Calculated properties

With r2SCAN, we obtain for trigonal Al3GaN2P2 in P3m1 a lowest Γ-point phonon frequency excluding acoustic modes (imaginary reported as negative) of 84.90 cm⁻¹.
Calculations on wurtzite-derived Mg2SbN3 with r2SCAN yield a unit cell dimension a of 10.25 angstrom, a b-axis lattice constant of 5.894 angstrom, a cell length c of 5.357 angstrom, a volumetric mass density of 4.357 g/cm³ and an average nearest-neighbour interatomic distance of 2.008 angstrom.
With SevenNet-l3i5 (machine-learned potential), we obtain for tetragonal SnMnLi2Se4 in I-4 a GH of 12.38 GPa, an E_Hill of 32.72 GPa, a νH of 0.322, a longitudinal sound velocity vl (polycrystalline) of 3.437 km/s, a polycrystalline shear wave velocity of 1.761 km/s and a Debye temperature derived from elastic moduli of 197.8 K.
With r2SCAN, we obtain for orthorhombic AlFe2Zr2 in Immm (uniaxial strain ∥ [100]: +1.5%) a unit cell dimension a of 4.141 angstrom, a b-axis lattice constant of 5.142 angstrom, a cell length c of 7.601 angstrom, a volumetric mass density of 6.590 g/cm³, an average nearest-neighbour interatomic distance of 2.420 angstrom and a min. Al–1NN distance of 2.568 angstrom.
Calculations on tetragonal Bi3Sn4Cs in P4/mmm with HSE06 (remark: without LO-TO splitting) yield a maximum zone-center phonon frequency (no LO-TO splitting) of 144 cm⁻¹.
With MACE-MPA-0 (machine-learned potential), we obtain for Hf3ZrO2S2 in P3m1 a formation energy of -1.87 eV per atom.
Calculations on monoclinic GaIn2Sr6Si3 in C2 with r2SCAN yield an avg. distance from In to its 2 NNs of 2.748 angstrom and an avg. distance from Ga to its 2 NNs of 2.587 angstrom.
Calculations on cubic ZnAu3 in Pm-3m with r2SCAN (remark: doubtful) yield a Fermi velocity averaged over the Fermi surface of 11.40 10⁵ m/s.
With r2SCAN, we obtain for rhombohedral Al3Ga4P4As3 in R3m (remark: doubtful) an electron band mass of 0.40 m₀.
Calculations on tetragonal PtAg in P4/nmm (superlattice with 2/2 periodicity) with HSE06 yield a computed band-gap energy of 0.00 eV.
Experiment gives Lu2Si2O7 (C2/m) an optical gap of 7.15 eV (10 K, exciton peak in synchrotron VUV luminescence excitation). Calculations on Lu2Si2O7 in Fd-3m with PBEsol+D3(BJ) yield a computed band-gap energy of 5.04 eV.
With r2SCAN, we obtain for cubic ZnNiAs in F-43m a unit cell dimension a of 5.617 angstrom, a volumetric mass density of 7.456 g/cm³, an average nearest-neighbour interatomic distance of 2.432 angstrom and an avg. distance from Ni to its 8 NNs of 2.432 angstrom.